Simulation summary

Crystal, Symmetry, Method, Result, measured
hauerite (manganese disulphide), "Pa-3, No. 205", r²SCAN, stiffness matrix element C66 37.7 GPa, -
FeB-type lanthanum monosilicide, "Pnma, No. 62", LAK, lattice parameter along the a axis 8.532 Å; lattice parameter b 4.051 Å; unit-cell parameter c 6.148 Å, "a = 8.392, b = 3.999, c = 6.062 Å (X-ray diffraction, on the paper's own axes)"
stibnite antimony(III) sulfide, "Pnma, No. 62", r²SCAN, polycrystalline elastic modulus E 32.6 GPa; ν_iso 0.253; stiffness matrix element C11 21.8 GPa; stiffness matrix element C12 13.3 GPa; stiffness matrix element C13 9.5 GPa; stiffness matrix element C33 33.5 GPa, -
211 MAX phase Nb2AlC, -, r²SCANh, Debye temperature T_D 581 K, "Debye temperature = 577 K (211 MAX phase, from elastic constants)"